hybrid DFT (HSE06) predicts that GeP₂S₆ (R3) has a theoretical band gap of 1.79 eV.

DFT (r2SCAN) gives Ta₈SbSe (P4mm) a V/N of 19.3 Å³/atom.

DFT (r2SCAN) predicts that Fe₂PN₃ (Cmc2₁) has a net magnetization of 0.00 μB/atom.

r2SCAN+rVV10 gives Ge₄Te₃Se (R3m) a V/N of 26.4 Å³/atom.

r2SCAN+U predicts that titanium(IV) oxide (Cmcm) has a V/N of 16.8 Å³/atom. As measured, TiO2 (P42/mnm) has a volume of 10.39 Å³/atom (300 K, diffraction).

r2SCAN+D4 gives AlGeTe (P3̄m1) a V/N of 28.2 Å³/atom.

DFT (r2SCAN) predicts that the Cr₂VMo₂O₁₂ (011) surface (Pbcn) has a surface energy per unit area of 0.59 J/m2.

r2SCAN+rVV10 predicts that Cu₁₁Mg₂BeInSn₅Te₂₀ (P1) has a net magnetization of 0.00 μB/atom.

DFT (r2SCAN) gives Ge₂S₃ (P3̄1m) a net magnetization of 0.00 μB/atom.

r2SCANh gives diboron trioxide (P6̄2c) a ΔEf of -2.52 eV/atom. Measurements on B2O3 (phase not stated) find a formation enthalpy of -1273 kJ/mol (298 K).

DFT (r2SCAN) gives the Ruddlesden-Popper barium orthoplumbate (101) surface a surface energy per unit area of 0.84 J/m2.

DD-RSH-CAM with spin-orbit coupling predicts that ZnBeO2 (Pna21) has a theoretical band gap of 6.50 eV.